Simulation summary

## Mg2STe [I-42d], at 2 GPa
r²SCAN0 results
calculated direct band gap: 4.480 eV

## AuCsF6 [R-3m], biaxially strained by +0.5% in the (0001) plane
DFT-PBEsol results
calculated direct band gap: 2.411 eV

## Na3Sr3P2Sb [P-62m]
DFT-HSE06 results
calculated direct band gap: 1.524 eV
harmonic mean of the directional hole effective masses: 0.387 m_e

## InAl3AsBi3 [Amm2], on the lattice of InAl3AsSb3
DFT-HSE06 results
calculated direct band gap: 0.327 eV

## SnSrBr6 [Fm-3m]
DD-RSH-CAM results
calculated direct band gap: 3.651 eV

## SnI3 [C2/m]
SOGGA11-X results
calculated direct band gap: 4.126 eV

## HfSH2 [I4mm]
DFT-HSE06 results
calculated direct band gap: 1.810 eV

## Ga2BP3 [P3m1], biaxially strained by -2.25% in the (0001) plane, cell otherwise fixed
WC+SOC results
calculated direct band gap: 1.032 eV

## TaSc2LiO6 [R3], biaxially strained by +0.75% in the (0001) plane
QSGW results
calculated direct band gap: 7.657 eV

## CdCu2GeTe4 [I-42m]
DFT-HSE06 results
calculated direct band gap: 0.749 eV

## ordered AuGaSe1.5Te0.5 [C2]
DFT-HSE06 results
calculated direct band gap: 0.821 eV

## GaIn2AsSb2 [P-4m2], 6 GPa
DFT-HSE06 results
calculated direct band gap: 0.687 eV

## MgTe [P-3m1]
PBEsol+D3(BJ) results
calculated direct band gap: 1.869 eV
observed: MgTe (F-43m): band gap = 3.6 eV

## Pb3ZnSn2S6 [C2/m], on the lattice of Pb3CdSn2S6
HISS+SOC results
calculated direct band gap: 0.973 eV

## CdCaAsCl [R-3m], in the CaZnAsCl lattice
HSE06+D3(BJ) results
calculated direct band gap: 2.232 eV

## PtNaRbF6 [P312]
DD-RSH-CAM results
calculated direct band gap: 10.35 eV